Simulation summary

crystal & symmetry & functional & average volume per atom [Å^3/atom] & lab value \\
\hline
cubic V$_4$GaSe$_8$ & - & GGA-PBEsol & 20 & volume 20.02 Å³/atom (diffraction) \\
full-Heusler SnNbNi$_2$ & - & revPBE & 15 & volume 14.74 Å³/atom (diffraction) \\
Ba$_4$B$_{11}$O$_{20}$F & Cmc2$_1$, no. 36 & r2SCAN meta-GGA & 12 & volume 12.04 Å³/atom (296 K, diffraction) \\
Ga$_2$Y & P6/mmm, no. 191 & GGA-PBE & 21 & volume 21.05 Å³/atom (diffraction) \\
alpha-tantalum hemicarbide & P-3m1, no. 164 & vdW-DF2 & 15 & volume 13.77 Å³/atom (293 K, diffraction) \\
RbBa2P5O15 & Pc & r2SCAN+D4 & 15 & volume 14.94 Å³/atom (173 K, diffraction) \\
Cs₂ZnSn₃Se₈ & #19 & r2SCAN0 & 34 & volume 32.44 Å³/atom (293 K, diffraction) \\
potassium metasilicate & P2$_1$/c, no. 14 & MACE-MPA-0 (a learned potential that was trained on PBE), at its own relaxed structure and not DFT's & 18 & volume 16.80 Å³/atom (diffraction) \\
Mg2Pb & Fm-3m & GGA-PBEsol & 27 & volume 26.62 Å³/atom (diffraction) \\
tungsten oxytetrafluoride & P-1, no. 2 & r2SCAN+D4 & 14 & WOF4 (C2/m): volume 14.86 Å³/atom (diffraction) \\
alpha-silver orthovanadate & - & revTPSS & 14 & volume 14.58 Å³/atom (100 K, diffraction) \\
cubic Laves phase Rh$_2$Sm & - & BEEF-vdW & 19 & volume 17.61 Å³/atom (diffraction) \\
skutterudite Ru$_4$PrP$_{12}$ & - & GGA-PBEsol & 15 & - \\
LaNiO2 & P4/mmm & RPBE & 14 & - \\
Ga$_3$Sc$_5$ & P6$_3$/mcm, no. 193 & r2SCANh & 21 & - \\
filled skutterudite Fe$_4$LaSb$_{12}$ & - & GGA-PBE & 23 & - \\
HoRh2 & Fd-3m & r2SCAN0 & 17 & volume 17.06 Å³/atom (diffraction) \\
dhcp lanthanum & P6$_3$/mmc, no. 194 & DFT-LDA & 32 & volume 37.42 Å³/atom (diffraction) \\
ScAu & Pm-3m & r2SCAN+D4 & 19 & volume 19.14 Å³/atom (diffraction) \\
bertrandite Be$_4$Si$_2$O$_9$H$_2$ & - & r2SCANh & 9 & volume 8.94 Å³/atom (diffraction) \\
beta-tungsten oxide (W$_{10}$O$_{29}$) & - & HSE06+D3 & 14 & volume 13.67 Å³/atom (diffraction) \\
FeAl2O4 & Fd-3m & optB88-vdW & 10 & volume 9.69 Å³/atom (diffraction) \\
dichromium nitride & P-31m, no. 162 & DFT-LDA & 9 & volume 9.97 Å³/atom (diffraction) \\
AgAlTe2 & I-42d & GGA-PBEsol & 30 & volume 29.31 Å³/atom (diffraction) \\